First-principles data

We ran r²SCAN+rVV10 on trigonal BIO3Pb2 (P321) and found that its net moment is 0.00 μB per atom.
We ran r2SCAN meta-GGA on α-B3BiO6 and found that its electronic permittivity is 3.31, its lowest optical vibration at Γ is 134 cm⁻¹ and its highest vibration at Γ, with the longitudinal shift is 1526 cm⁻¹. In experiments on it, the electronic permittivity is 2.9 (monoclinic, single crystal, along b, 300 K, polarized IR reflectivity).
When LiCeBr4F (I-4) is calculated with r²SCAN+rVV10, the volume is 28.7 Å³ per atom.
When monoclinic ClNbO4 (Cm) is calculated with r²SCAN+rVV10, the volume is 14.9 Å³ per atom.